Computed values

Calculations on NbRh2Cu (#225) with hybrid DFT (HSE06) yield an atomic volume of 14.1 Å³/atom.

Calculations on ThSF2 (Pmmn) with DFT-PBEsol yield an atomic volume of 15.8 Å³/atom.

Calculations on CdGaPSe (#160) with DFT-PBEsol yield an atomic volume of 23.6 Å³/atom.

With DFT (r2SCAN), we obtain for NbW4Mo (#12) ([010] axis strained uniaxially by +3%) an atomic volume of 16.3 Å³/atom.

Calculations on LaAgMoWO8 (#82) with r2SCAN+rVV10 yield an atomic volume of 13.7 Å³/atom.

Calculations on Ta3AgAu (#107) with DFT-PBEsol yield an atomic volume of 17.2 Å³/atom.

With PET-OMat-S (machine-learned potential), we obtain for Cd5S3Te2 (#44) an atomic volume of 29.8 Å³/atom.

Calculations on Si2GeSn (#156) with WC yield an atomic volume of 24.4 Å³/atom.

With hybrid DFT (HSE06), we obtain for MnP-type WP (Pnma) (-1% biaxial strain in the (010) plane) an atomic volume of 14.2 Å³/atom. Measurements on unstrained WP (Pnma) find a volume of 14.39 Å³/atom (diffraction).

With DFT (r2SCAN), we obtain for Y3Cu3SiGe2 (#189) an atomic volume of 18.4 Å³/atom.

With r2SCAN+D3(BJ), we obtain for B2S3 (#36) ([100] axis strained uniaxially by -0.5%) an atomic volume of 14.1 Å³/atom. Experimentally, unstrained B2S3 (P21/c) has a volume of 20.04 Å³/atom (diffraction).

Calculations on ZrPdSi (P-62m) with r2SCAN+rVV10 yield an atomic volume of 16.3 Å³/atom.